Crystal & Space group & System & Theory & Work function [eV] & measured \\
\hline
Li3Ga2 & R-3m & (0001) surface, 18.4 Å film & GGA-PBEsol & 4.35 & - \\
hexagonal intermetallic RuPt & P$\bar{6}$m2 & (11$\bar{2}$0) facet, thickness t = 8.2 Å & r²SCAN & 4.99 & - \\
trigonal intermetallic BaGa$_{4}$Sn & P3m1 & (11$\bar{2}$0) facet, thickness t = 9.5 Å & LDA & 3.32 & - \\
tetragonal iridium palladium nickel germanide IrPd$_{2}$NiGe$_{2}$ & P$\bar{4}$m2 & (001) facet, thickness t = 6.4 Å & r²SCAN & 4.71 & - \\
intermetallic LiAl$_{3}$ & - & (100) thin film, thickness ~10 Å, In replacing the outermost Al atoms & LDA & 4.11 & - \\
monoclinic ordered W$_{0.4}$Mo$_{0.6}$ & C2/m & (100) facet, thickness t = 19.4 Å & GGA-PBE & 4.10 & - \\
CaF2-type cobalt disilicide & - & (111) facet, thickness t = 6.1 Å & GGA-PBEsol & 5.16 & CoSi2 (Fm-3m): work function 4.77 eV (photoemission in ultrahigh vacuum) \\
Mn2AlAs & P21 & (100) surface, 9.4 Å film & GGA-PBE & 4.23 & - \\
hexagonal close-packed zinc metal & - & (10$\bar{1}$0) facet, thickness t = 11.3 Å & LDA & 4.34 & Zn (P63/mmc): work function 4.31 eV (293 K, photoelectric threshold) \\
monoclinic intermetallic AgPt$_{3}$Au$_{2}$ & C2 & (100) facet, thickness t = 7.0 Å & r²SCAN & 5.54 & - \\
monoclinic intermetallic Pt$_{2}$AuAg & C2/m & (010) facet, thickness t = 8.4 Å & WC & 4.77 & - \\
titanium tin sulfide TiSnS$_{4}$ & - & 2D slab, biaxial strain ε$_{∥}$ = -3% & GGA-PBE & 6.16 & - \\